First-principles data

compound  symmetry  functional  cell volume per atom [A^3/atom]  experiment
NdP  #225  DFT (PBEsol)  24.1  volume 24.72 Å³/atom (diffraction)
PtPdV6Si2Ge2  #6  DFT (r2SCAN)  13.7  -
CoRu2PtNi3  Imm2  PET-OMat-S (machine-learned potential)  12.4  -
Sc2V2O7  C2/m  MACE-MPA-0 (machine-learned potential)  13.3  -
HfZrTi2O8  #89  PET-OMAD-S (machine-learned potential)  10.3  -
In3AsSSe2  Pmn21  hybrid DFT (HSE06)  29.6  -
Au4Ag5In  C2/m  r2SCAN+D3(BJ)-ATM  17.6  -
Ti6Nb3FeCo2  #65  PET-OMat-S (machine-learned potential)  15.4  -
Na2AgI2Cl  Immm  DFT (PBEsol)  27.9  -
Ga4AlBAs4Sb2  #8  DFT (r2SCAN)  22.9  -
Nb2Si  #140  PET-OMat-S (machine-learned potential)  16.6  -
Nb3CoRh2  #12  MACE-MPA-0 (machine-learned potential)  15.5  -
Bi3Sb2Se  C2/m  DFT (r2SCAN)  30.9  -
Nd2CuZn4Ga3  #115  SevenNet-l3i5 (machine-learned potential)  18.9  -
ScIn2Te4  #12  r2SCAN+D3(BJ)  34.0  -
Co2LiGe  #123  DFT (PBEsol)  10.9  Co2LiGe (Fm-3m): volume 11.41 Å³/atom (diffraction)